DFT results

formula	symmetry	system	measured	functional	result
Zr<sub>2</sub>Ru<sub>6</sub>C	Fm-3m, no. 225	-	-	PBEsol	min. optical phonon freq. at Γ (imag. as negative) 128.1 cm^-1; reflectance at 589 nm 48.12 %; refractive index at a wavelength of 193 nm 1.357; extinction coefficient at 193 nm 2.591
MgMnFe<sub>2</sub>N	P4/mmm, no. 123	-	-	PBEsol	total magnetic moment per atom 0.81 μB per atom
MoCr<sub>2</sub>InB<sub>4</sub>	Pmmm, no. 47	-	-	r2SCAN	calculated bandgap 0.00 eV
CoIn<sub>2</sub>	Fddd, no. 70	pressure: 2.5 GPa	-	r²SCAN+rVV10	calculated bandgap 0.00 eV
In<sub>3</sub>Ga<sub>4</sub>BSb<sub>8</sub>	P3m1, no. 156	under uniaxial strain of +2.4% in the [11-20] direction	-	r2SCAN	a-axis lattice constant 4.359 angstrom; unit-cell edge length c 28.94 angstrom; theoretical density 5.520 g/cm3; average distance from each atom to its closest neighbor 2.638 angstrom; shortest Sb–neighbor distance in the first coordination shell 2.320 angstrom; longest Sb bond length in the first coordination shell 2.832 angstrom
CdSe	Fm-3m	-	CdSe (P63mc): volume = 28.05 Å³/atom (diffraction)	r²SCAN+D3(BJ)	volume per atom 22.6 A^3/atom
BeZnGe<sub>2</sub>As<sub>4</sub>	I-42m, no. 121	-	-	r²SCAN0	volume per atom 20.7 A^3/atom
MnAs<sub>2</sub>O<sub>6</sub>	P-31m, no. 162	-	-	PBEsol	volume per atom 10.5 A^3/atom